We ran PBE+D3(BJ) on poitevinite (H2CuSO5) and found that its maximum local spin moment is 0.643 μB.

When a (11-20) slab of VSi3C4 (space group P3m1) (t_film = 7.8 Å) is calculated with GGA-PBE, the maximum local spin moment is 0.218 μB.

We ran PBEsol+U on CaCrF4 (space group I4/mcm) and found that its maximum local spin moment is 3.096 μB.

We ran GGA-PBE on an aluminum-for-cadmium substitution (Al_Cd) in a sheet of CdI2 (14.3% Al-doped, at an in-plane biaxial strain of +2.25%) and found that its maximum local spin moment is 0.243 μB.

When AgCrSe2 (space group R3m) is calculated with GGA-PBEsol, the maximum local spin moment is 2.926 μB. As measured, AgCrSe2 (R3m) has an ordered moment of 2.7 μB (for Cr, neutron diffraction).

We ran mBJ on a neutral Zr vacancy (site 2 of 2) in Zr2GeSiO8 (space group Cmm2) (24-atom cell) and found that its maximum local spin moment is 0.780 μB.

We ran r²SCAN on a bismuth-for-germanium substitution (Bi_Ge) (site 3 of 3) in ordered Ge1.5Si1.5N4 (space group Cc) (1/6 substitution) and found that its maximum local spin moment is 0.178 μB.

When ZnCr2O4 (space group Fd-3m) is calculated with GGA-PBE (remark: not the ground state), the maximum local spin moment is 3.076 μB.

We ran rSCAN on PbFCl-type PrOCl (space group P4/nmm) and found that its maximum local spin moment is 1.858 μB.

We ran LDA on a (11-20) slab of MgNiO2 (space group R-3m) (t_film = 9.0 Å) and found that its maximum local spin moment is 1.498 μB.

When 2H-BaMnO3 (space group P63/mmc) is calculated with GGA-PBEsol (remark: not the ground state), the maximum local spin moment is 2.398 μB. Experiment gives it an ordered moment of 1.31 μB (for Mn, 1.7 K, neutron powder diffraction).

We ran r2SCAN+rVV10 on an ultrathin sheet of MnSb2F12 (space group P-1) (2 ML) and found that its maximum local spin moment is 4.246 μB.

When TiHf2NbO8 (space group Pmmm) is calculated with GGA-PBE (remark: doubtful: the run may have ended in a false, metastable or unconverged electronic or spin state), the maximum local spin moment is 0.000 μB.

We ran LDA on an ultrathin sheet of NiIBr (space group R3m) (1 monolayer) and found that its maximum local spin moment is 1.234 μB.

When MnSe (space group P-3m1) is calculated with LAK, the maximum local spin moment is 4.235 μB.

When a vanadium-for-silicon substitution (site 1 of 2) in HfZrSi2O8 (space group Cm) (1/6 substitution) is calculated with GGA-PBEsol (remark: doubtful), the maximum local spin moment is 0.663 μB.

We ran GGA-PBE on spinel FeCr2O4 and found that its maximum local spin moment is 3.387 μB.

We ran LDA on perovskite CaMnO3 (space group Pnma) (remark: not the ground state) and found that its maximum local spin moment is 2.539 μB. When CaMnO3 (Pnma) is measured, the ordered moment is 2.6 μB (perovskite, for Mn, neutron diffraction).

We ran GGA-PBE on a neutral aluminum vacancy defect (v_Al) in In2GaAlO6 (space group R3) (40 atoms per supercell) and found that its maximum local spin moment is 0.343 μB.

We ran rev-vdW-DF2 on an ultrathin sheet of PbO-type FeTe (1 monolayer) and found that its maximum local spin moment is 1.842 μB.

We ran r2SCAN+rVV10 on CoTiO3 (space group R-3) and found that its maximum local spin moment is 2.538 μB. Experimentally, it has an ordered moment of 3.08 μB (for Co, at 1.5 K, by neutron diffraction, on a powder).

We ran HSE on a (11-20) slab of NaCrSe2 (space group R-3m) (t_film = 7.4 Å) and found that its maximum local spin moment is 3.279 μB.

When AsPV2O8 (space group Amm2) is calculated with LDA+U, the maximum local spin moment is 1.889 μB.

We ran GGA-PBEsol on a neutral lanthanum vacancy defect (v_La) in La2O2Se (space group P-3m1) (30 atoms per supercell) and found that its maximum local spin moment is 0.134 μB.

We ran GGA-PBEsol on CuV2O6 (space group P-1) and found that its maximum local spin moment is 0.554 μB. Experiment gives it an ordered moment of 0.72 μB (for Cu, assuming one of two possible magnetic structures, extrapolated to 0 K, by neutron diffraction, on a powder).

We ran GGA-PBE on NaFeAs (space group P4/nmm) and found that its maximum local spin moment is 1.823 μB. As measured, it has an ordered moment of 0.1 μB (for Fe, roughly, in the orthorhombic phase that forms on cooling).

We ran r²SCAN on a neutral aluminum vacancy defect (v_Al) (site 3 of 5) in InAl5N6 (space group Cm) (24 atoms per supercell) and found that its maximum local spin moment is 0.517 μB.

We ran PBE+U on cubic Co3O4 (remark: doubtful: the moment doesn't fit the electron count, so bands are partly filled on this k-mesh) and found that its maximum local spin moment is 2.909 μB. In the lab, it shows an ordered moment of 3.25 μB (for Co, 4.2 K, Co2+ site).

When a (010) slab of CdMnZnTe3 (space group Imm2) (t_film = 4.4 Å) is calculated with PW91+U, the maximum local spin moment is 4.547 μB.

When a neutral H interstitial in rutile MnF2 (space group P42/mnm) (24-atom cell) is calculated with GGA-PBEsol (remark: doubtful), the maximum local spin moment is 4.049 μB.

When Nb substituting for Mo in MnMoO4 (space group P2/c) (1 in 4) is calculated with PBE+U (remark: not the ground state), the maximum local spin moment is 3.600 μB.

We ran PBE+U on MnZnF4 (space group Cmmm) and found that its maximum local spin moment is 4.727 μB.